Calculated properties

indium gallium nitride InGaN2 in Pna21
functional: HSE06 hybrid DFT
theoretical bandgap energy: 1.76 eV
measured: In0.5Ga0.5N (alloy, wurtzite, P63mc): band gap = 1.75 eV (film, 295 K, optical absorption)

zinc indium tin nitride ZnIn2SnN4 in Pmn21
functional: HSE06 hybrid DFT
theoretical bandgap energy: 0.99 eV